Simulation summary

With PBEsol, we obtain for trigonal strontium manganese antimonide SrMn2Sb2 [P-3m1] (+2% biaxial strain in (0001), no Poisson relaxation) (remark: not the ground state) a minimum optical phonon frequency ω_min at the Γ point (imaginary modes negative) of -34.99 cm^-1.

With HSE06, we obtain for tetragonal MgCdGe2As4 [I-4] (uniaxially strained by +1% along [100]) a minimum optical phonon frequency ω_min at the Γ point (imaginary modes negative) of 60.32 cm^-1.

Calculations on monoclinic FePTe [P21/c] with HSE06 yield a minimum optical phonon frequency ω_min at the Γ point (imaginary modes negative) of 119.0 cm^-1.

Calculations on monoclinic W2OF8 [C2/m] (+3.6% biaxial strain in (001), no Poisson relaxation) with rVV10 yield a minimum optical phonon frequency ω_min at the Γ point (imaginary modes negative) of 23.31 cm^-1.

Calculations on orthorhombic intermetallic Lu2Ni2Ga [Immm] with r²SCAN yield a minimum optical phonon frequency ω_min at the Γ point (imaginary modes negative) of 107.7 cm^-1.

As measured, CuSbS2 (Pnma) at ambient pressure has a thermal conductivity of 1.5 W/(m K) (300 K). With PBEsol, we obtain for chalcostibite CuSbS2 [Pnma] (at 4 GPa) a minimum optical phonon frequency ω_min at the Γ point (imaginary modes negative) of 26.59 cm^-1, a lattice thermal conductivity at room temperature, averaged over x, y and z of 3.868 W/m-K and a mean κ_lat of the monoisotopic crystal at room temperature of 3.885 W/m-K.

Calculations on tetragonal yttrium cobalt copper carbide Y2CoCuC [P4/mmm] with PET-OMat-S (machine-learned potential) yield a minimum optical phonon frequency ω_min at the Γ point (imaginary modes negative) of 66.98 cm^-1.

With PBEsol, we obtain for trigonal Y3Sb2Se [P-3m1] a minimum optical phonon frequency ω_min at the Γ point (imaginary modes negative) of 86.50 cm^-1, an ab-plane electron-phonon resistivity at room temperature of 26.03 micro-ohm cm, a phonon resistivity ρph parallel to c at room temperature of 38.78 micro-ohm cm, an EPC constant λ of 0.268 and an electronic mean free path at room temperature of 9.192 nm.